Simulation summary

At the LDA level, Ni2CuSn (space group No. 216) shows a density of states within about 0.2 eV of the Fermi level of 0.530 states/eV per atom and a mean Fermi velocity of 6.371 10⁵ m/s. According to RPBE, Ga2PAs (space group R3m) has a volume of 23.5 Å³/atom. At the MACE-MPA-0 (machine-learned potential) level, InAlS3 (space group No. 167) (remark: without LO-TO splitting) shows a highest zone-center phonon of 352 cm-1. According to PBE, InSbTe2 (space group No. 140) (remark: doubtful: it includes the strain energy of another functional's geometry) has a formation energy of -0.02 eV/atom. According to TPSS, Zr5NbN6 (space group No. 164) (using the Ti5NbN6 cell parameters) has a calculated band gap of 0.00 eV. At the PBE level, ordered Ta0.5Nb0.5N (space group No. 141) shows a calculated band gap of 0.00 eV. According to r²SCAN, ordered PbMnP0.25As0.75 (space group No. 25) has a magnetic moment of 0.00 μB/atom. According to PBE+U, CaMn4O7 (space group No. 15) has a formation energy of -2.10 eV/atom. According to SevenNet-0 (machine-learned potential), Zn3SeTe2 (space group No. 156) ((0001) plane strained biaxially by -2%) has an energy relative to the unstrained cell of 5.853 meV/atom and a mean in-plane stress, positive in tension of -1.724 GPa. At the PBE level, TaAl5 (space group R-3c) (+2.25% uniaxial strain along [0001], other dimensions held) (remark: doubtful) shows an energy relative to the unstrained cell of 6.700 meV/atom. According to rev-vdW-DF2, SnC11 (space group No. 187) has a volume of 11.3 Å³/atom. At the PBEsol level, ordered AlSb0.25As0.5P0.25 (space group No. 111) shows a volume of 23.7 Å³/atom. At the SCAN level, WCrO6 (space group No. 38) (remark: doubtful: it includes the strain energy of another functional's geometry) shows a formation energy of -1.87 eV/atom. According to rSCAN, NbMoAl6 (space group No. 65) has a density of states within about 0.2 eV of the Fermi level of 0.365 states/eV per atom. In experiments on unstrained RbBr (cubic, Fm-3m), the density is 3.35 g/cm³ (298 K). According to LDA, rubidium bromide (space group No. 221) ((001) plane strained biaxially by -1%) has a density of 4.463 g/cm³, a mean distance to the nearest neighbour of 3.419 Å, a shortest distance from Rb to its first shell of neighbours of 3.419 Å, a longest distance from Rb to its first shell of neighbours of 3.419 Å and a strain normal to the (001) plane of 0.550 %. At the PET-OMAD-S (machine-learned potential) level, CaSc2Si2 (space group No. 99) (remark: without LO-TO splitting) shows a highest zone-center phonon of 382 cm-1. When unstrained AuSn2 (Pbca) is measured, the volume is 23.88 Å³/atom (diffraction). According to PBEsol, AuSn2 (space group No. 139) ((001) plane strained biaxially by -1.2%) has a volume of 22.7 Å³/atom. According to RPBE, antifluorite sodium sulfide (space group No. 225) has a calculated smallest direct gap of 2.656 eV. At the r²SCAN level, Pt5PdGe2Si (space group No. 38) shows a volume of 15.1 Å³/atom. According to LDA, ordered Sn0.5Ge1.5SiN4 (space group No. 6) ((001) plane strained biaxially by +0.5%) (remark: doubtful) has a hole mass (harmonic mean over directions) of 2.224 m_e. According to vdW-DF-cx, zinc metagermanate (space group No. 155) (remark: doubtful: it includes the strain energy of another functional's geometry) has a formation energy of -1.61 eV/atom. According to PBE+D3(BJ), TiPtS4 (space group No. 156) (remark: doubtful) has a shear modulus (Hill average) of 26.85 GPa, a Young's modulus (Hill average) of 66.89 GPa, an elastic constant C11 of 152.9 GPa, an elastic constant C12 of 44.25 GPa, an elastic constant C13 of 16.67 GPa and an elastic constant C33 of 36.12 GPa. According to r2SCAN+rVV10, ZnGeO2 (space group No. 99) (P = 1 GPa) has a calculated band gap of 1.66 eV. At the PBE level, Mg4SSe2Te (space group Pmm2) (remark: doubtful: it includes the strain energy of another functional's geometry) shows a formation energy of -1.18 eV/atom.